Computed values

PET-OMat-S (machine-learned potential) gives Ga3PAsSb [Imm2] (remark: without LO-TO splitting) a highest phonon wavenumber at q = 0 (without LO–TO splitting) of 315 cm^-1.
rev-vdW-DF2 predicts that AuIn2Sn2Sb [R3m] (-1.2% biaxial strain in the (0001) plane) has a DOS near E_F (about ±0.2 eV) of 0.449 states/eV per atom and a mean in-plane normal stress in the tension-positive convention of -0.504 GPa.
GFN1-xTB (tight binding) gives Mo4S7Se [P3m1] ((0001) biaxial strain, ε = -4.5%) (remark: doubtful: it relaxed to a cell whose proportions differ from the given one's by over 8%) an average volume per atom of 16.8 Å³/atom.
SCAN predicts that MnP-type PdGe [Pnma] has a theoretical band gap of 0.00 eV.
SevenNet-l3i5 (machine-learned potential) gives TiRu3O8 [P2/m] (under biaxial strain of -3% in the (001) plane, other dimensions fixed) an energy relative to the unstrained structure of 32.70 meV/atom and a mean in-plane normal stress in the tension-positive convention of -16.16 GPa.
PBE gives PdNi9Al2 [P4/mmm] a formation energy from the elements of -0.27 eV atom⁻¹.
LDA gives HfSSe [P3m1] an average volume per atom of 22.2 Å³/atom.
PBEsol predicts that NbRu [P-6m2] (on the lattice of MoRu) (remark: doubtful) has a lowest zone-center optical phonon frequency (negative if imaginary) of 81.70 cm^-1.
SevenNet-0 (machine-learned potential) predicts that CoAg2 [P-3m1] (remark: not the ground state) has a formation energy from the elements of 0.32 eV atom⁻¹.
r2SCAN+rVV10 predicts that SrPbMn4O6 [Cmmm] has a DOS near E_F (about ±0.4 eV) of 0.222 states/eV per atom, a spin polarization P close to the Fermi level of 55.24 % and a maximum local spin moment of 3.890 μ_B.
MACE-MPA-0 (machine-learned potential) predicts that ScCdInO4 [Imma] has a G_Hill of 46.73 GPa, a polycrystalline Young's modulus (Hill) of 125.1 GPa, a Poisson's ratio (Hill) of 0.339, an isotropic aggregate V_P of 5.790 km s⁻¹, an aggregate shear-wave velocity V_S of 2.859 km s⁻¹ and a Debye temperature from elastic constants of 396.9 K.
PBE gives Ni4GeSi3 [R3] a crystallographic density D_x of 6.787 g/cm³, a mean NN distance of 2.385 Å, a unit cell dimension a of 6.436 Å, a c of 8.015 Å and an average nearest-neighbor distance at the 13-coordinate Ni site of 2.621 Å.
LDA predicts that pyrite-type silica has an average volume per atom of 7.2 Å³/atom. In experiments on SiO2 (P3221), the volume is 12.54 Å³/atom (diffraction).
PBE predicts that T2-MgAl2C2 ((0001) biaxial strain, ε = -1.2%) has an electron band mass of 0.36 m₀.
CHGNet 0.3.0 (machine-learned potential) gives Ti2MnFe [P4/mmm] ((001) biaxial strain, ε = +1.5%) an average volume per atom of 13.2 Å³/atom.
CHGNet 0.3.0 (machine-learned potential) predicts that strontium magnesium fluoride [Cmc21] (under biaxial strain of +2% in the (001) plane, other dimensions fixed) has an energy relative to the unstrained structure of 4.009 meV/atom and a mean in-plane normal stress in the tension-positive convention of 2.300 GPa.
PBE+U gives GdY2Ni3Ga [Cmcm] a maximum local spin moment of 6.950 μ_B.
PBE gives In2CTe [R3m] ((0001) biaxial strain, ε = -1%) an average volume per atom of 25.3 Å³/atom.
GW (G₀W₀@PBE) gives galena (lead sulfide) ((001) biaxial strain, ε = +1.5%) a theoretical band gap of 0.88 eV. Experiment gives unstrained PbS (NaCl type, Fm-3m) a band gap of 0.42 eV.
r2SCAN predicts that Sn2Pb3Si3 [Cm] has a theoretical band gap of 0.00 eV.
MACE-MPA-0 (machine-learned potential) gives PdPtNi2O4 [C2/m] ((100) biaxial strain, ε = -1.2%) an average volume per atom of 11.0 Å³/atom.
GFN1-xTB (tight binding) gives zinc-blende GaAs [F-43m] (-2% biaxial strain in the (110) plane) an energy relative to the unstrained structure of 6.492 meV/atom and a mean in-plane normal stress in the tension-positive convention of -2.226 GPa.
r2SCAN predicts that Ba2CaCl6 [I4/mmm] (remark: doubtful: it includes the strain energy of another functional's geometry) has a formation energy from the elements of -2.72 eV atom⁻¹.
rigid-ion Morse (force field) predicts that SnSiO4 [Cmmm] (+2% biaxial strain in the (001) plane) has an energy relative to the unstrained structure of 11.70 meV/atom and a mean in-plane normal stress in the tension-positive convention of 9.017 GPa.